First-principles data

Formula & Space group & System & Method & Remark & Maximum zone-center phonon frequency (no LO-TO splitting) [cm^-1] & measured \\
\hline
CdPTe3 & C2/m & - & PET-OMAD-S+D3(BJ) (machine-learned potential) & without LO-TO splitting & 399 & - \\
Hg2SeTe & P-4m2 & -4.5% uniaxial strain along [001] & Stillinger-Weber (force field) & without LO-TO splitting & 205 & - \\
15R-carborundum & - & - & PBEsol & without LO-TO splitting & 923 & highest zone-centre phonon = 965 cm⁻¹ (15R, Raman) \\
Sr2H2ClBr & P4mm & +4.5% shear strain between [110] and [001] & SevenNet-l3i5 (machine-learned potential) & without LO-TO splitting & 1065 & - \\
clausthalite (lead monoselenide) & - & +1.6% biaxial strain in the (001) plane & r2SCAN & without LO-TO splitting & 34 & unstrained PbSe (Fm-3m): zone-centre TO phonon = 44 cm⁻¹ (300 K) \\
HgCdSe2 & P3m1 & at 1 GPa & Stillinger-Weber (force field) & without LO-TO splitting & 253 & - \\
BaHfZn2 & P4/mmm & +2% uniaxial strain along [110] & r2SCAN & without LO-TO splitting & 159 & - \\
chalcopyrite magnesium silicon nitride & I-42d & +2% uniaxial strain along [110] & PBEsol & without LO-TO splitting & 862 & unstrained MgSiN2 (wurtzite-derived orthorhombic, Pna21): highest zone-centre phonon = 1026 cm⁻¹ (powder, Raman) \\
Ti2Co3Al3 & P-4m2 & - & EAM (force field) & without LO-TO splitting & 328 & - \\
tantalum dioxide fluoride & P4/mmm & -1.2% uniaxial strain along [001] & PBE & without LO-TO splitting & 516 & - \\
HfNbO4 & R-3m & - & SevenNet-l3i5 (machine-learned potential) & without LO-TO splitting & 566 & - \\
Ba2ScTaO6 & P4/mmm & - & AM05 & without LO-TO splitting & 752 & - \\
ScHfCu2 & P4/mmm & +0.5% uniaxial strain along [100] & MACE-MPA-0 (machine-learned potential) & without LO-TO splitting & 162 & - \\
FeB-type titanium monosilicide & - & -1.5% uniaxial strain along [010] & MACE-MPA-0 (machine-learned potential) & without LO-TO splitting & 409 & - \\
ScInN2 & R-3m & -1% biaxial strain in the (0001) plane & PBEsol & without LO-TO splitting & 593 & - \\
CoAgZn2 & P4/mmm & +1% biaxial strain in the (001) plane & PW91 & without LO-TO splitting & 225 & - \\